Calculated properties

Q: What does SevenNet-l3i5 (machine-learned potential) give for MgCd₃O₄ [Amm2]?
A: The V/N is 15.8 Å³ per atom.

Q: What does PET-MAD-S 1.6 (machine-learned potential) give for Ge₂STe [Cm] (remark: doubtful: it relaxed to a cell whose proportions differ from the given one's by over 8%)?
A: The V/N is 24.9 Å³ per atom.

Q: What does DFT (r2SCAN) give for BaSrCa₂Ti₄O₁₂ [I4/mmm]?
A: The V/N is 11.9 Å³ per atom.

Task: estimate the PET-MAD-S 1.6 (machine-learned potential) result for K₂PdBr₃Cl [Amm2].
Answer: V/N 32.7 Å³ per atom

Q: What does DFT-LDA give for B2 ScAg [Pm-3m]?
A: The V/N is 18.7 Å³ per atom.
In experiments on ScAg (Pm-3m), the volume is 19.86 Å³/atom (diffraction).

Task: estimate the DFT (PBE) result for AgBaF₃ [Pm-3m].
Answer: V/N 19.1 Å³ per atom

Task: estimate the vdW-DF result for Mg₂CdZnO₄ [R3m].
Answer: V/N 11.2 Å³ per atom

Task: estimate the DFT (PBE) result for In₄AlGa₃O₁₂ [R3].
Answer: V/N 11.2 Å³ per atom

Q: What does PET-OMat-S (machine-learned potential) give for cubic GaAs?
A: The V/N is 23.8 Å³ per atom.
Experimentally, GaAs (F-43m) has a volume of 22.59 Å³/atom (diffraction).

Task: estimate the PBEsol+D3 result for 3C-AlN.
Answer: V/N 10.4 Å³ per atom
Experimentally, AlN (P63mc) has a volume of 10.43 Å³/atom (diffraction).

Q: What does PET-OMat-S (machine-learned potential) give for RuCoAl₄ [R-3m]?
A: The V/N is 16.0 Å³ per atom.

Q: What does MACE-MPA-0 (machine-learned potential) give for In₃AlGa₂P₂As₄ [C222]?
A: The V/N is 25.6 Å³ per atom.

Task: estimate the DFT (r2SCAN) result for ZrTi2N3 [Immm].
Answer: V/N 10.4 Å³ per atom

Q: What does PET-OMAD-S (machine-learned potential) give for zinc-blende CdSe?
A: The V/N is 28.1 Å³ per atom.
Experiment gives CdSe (P63mc) a volume of 28.05 Å³/atom (diffraction).

Task: estimate the DFT (PBEsol) result for SnGe [P-3m1].
Answer: V/N 28.7 Å³ per atom

Task: estimate the PET-OMat-S (machine-learned potential) result for Sn₃PtSe₇S [Cm].
Answer: V/N 26.7 Å³ per atom

Task: estimate the DFT (r2SCAN) result for Ta₅Nb [P2/m].
Answer: V/N 18.1 Å³ per atom

Q: What does MACE-MPA-0 (machine-learned potential) give for GeSiO₄ [Cc]?
A: The V/N is 16.4 Å³ per atom.

Task: estimate the DFT (PBEsol) result for Cd₄SeTe₃ [Pm].
Answer: V/N 32.6 Å³ per atom

Q: What does PET-MAD-S 1.6 (machine-learned potential) give for Zn₃STe₂ [C222]?
A: The V/N is 25.3 Å³ per atom.

Q: What does DFT (r2SCAN) give for ZrTiNb₂B₈ [Cmmm]?
A: The V/N is 9.3 Å³ per atom.

Q: What does PBE+D3(BJ) give for calcite CaCO₃ [R-3c]?
A: The V/N is 12.4 Å³ per atom.
In the lab, it shows a volume of 12.14 Å³/atom (diffraction).

Q: What does DFT (PBEsol) give for Sc₂InGaN₄ [Pmm2]?
A: The V/N is 11.2 Å³ per atom.

Task: estimate the DFT (PBE) result for B₆N₃As₂P [P31m].
Answer: V/N 9.5 Å³ per atom

Q: What does PBE+D3(BJ) give for HfZrBr₂Cl₆ [P1]?
A: The V/N is 28.8 Å³ per atom.

Task: estimate the MACE-MPA-0 (machine-learned potential) result for Al₅Ga₃C₂O₈ [P1].
Answer: V/N 13.1 Å³ per atom

Task: estimate the DFT (PBE) result for Sn₃Ge₆Se₂S₄Te₃ [Cm].
Answer: V/N 25.8 Å³ per atom

Task: estimate the PET-MAD-S 1.6 (machine-learned potential) result for AlInGa6As8 [I-42m].
Answer: V/N 23.5 Å³ per atom

Q: What does SevenNet-0+D3(BJ) (machine-learned potential) give for NaSr3SbO6 [R-3c]?
A: The V/N is 14.6 Å³ per atom.

Q: What does DFT-LDA give for zinc-blende SiGe?
A: The V/N is 20.6 Å³ per atom.

Q: What does DFT (r2SCAN) give for CuCrS₂ [R3m]?
A: The V/N is 16.3 Å³ per atom.
In experiments on CuCrS2 (R3m), the volume is 16.35 Å³/atom (diffraction).

Task: estimate the EAM (force field) result for Co₂NiCu [C2/m].
Answer: V/N 11.2 Å³ per atom